Calculated properties

Calculations on TiTaRu2 (P4/mmm) (P = 4 GPa) with DFT-PBEsol yield a lattice constant a of 3.056 Å, a lattice constant c of 6.221 Å, a density of 12.31 g/cm³, a mean distance to the nearest neighbour of 2.645 Å, a shortest distance from Ru to its first shell of neighbours of 2.627 Å and a longest distance from Ru to its first shell of neighbours of 3.234 Å.

With DFT (LDA), we obtain for MnFe2Pt4Ni5 (Pmm2) (-2% isotropic strain within the (100) plane) a lattice constant a of 3.709 Å, a lattice constant b of 3.567 Å, a lattice constant c of 10.76 Å, a density of 14.46 g/cm³, a mean distance to the nearest neighbour of 2.505 Å and a shortest distance from Fe to its first shell of neighbours of 2.489 Å.

Calculations on ordered Zr0.5Ti0.5O2 (I-4m2) (-2.4% [110] uniaxial strain) with DFT-PBEsol yield a lattice constant a of 3.857 Å, a lattice constant c of 10.22 Å, a density of 4.439 g/cm³, a mean distance to the nearest neighbour of 1.974 Å, a shortest distance from Ti to its first shell of neighbours of 1.965 Å and a longest distance from Ti to its first shell of neighbours of 1.967 Å. Experiment gives unstrained Zr0.5Ti0.5O2 (orthorhombic, Pbcn) a density of 5.15 g/cm³ (theoretical density from unit cell).

With rev-vdW-DF2, we obtain for orthorhombic SnS (Pnma) (+0.5% [001] uniaxial strain) a lattice constant a of 11.33 Å, a lattice constant b of 4.018 Å, a lattice constant c of 4.338 Å, a density of 5.069 g/cm³, a mean distance to the nearest neighbour of 2.650 Å and a shortest distance from S to its first shell of neighbours of 2.650 Å. In the lab, SnS (Pnma) shows a = 11.19, b = 3.98, c = 4.33 Å (295 K, synchrotron powder XRD, on the paper's own axes). In the lab, unstrained SnS (orthorhombic, Pnma) shows a density of 5.08 g/cm³.